At the rVV10 level, MgPbBr₄ (No. 10) shows a formation energy per atom of -1.45 eV/atom.
At the DFT (r2SCAN) level, Ti₆WIr₅ (No. 65) shows a formation energy per atom of -0.83 eV/atom.
In experiments on GeO2 (P42/mnm), the formation enthalpy is -580.1 kJ/mol (298.15 K). According to DFT (r2SCAN), rutile GeO₂ (No. 136) has a formation energy per atom of -1.86 eV/atom.
At the SevenNet-0 (machine-learned potential) level, CrMnIrSi (No. 216) shows a formation energy per atom of -0.41 eV/atom.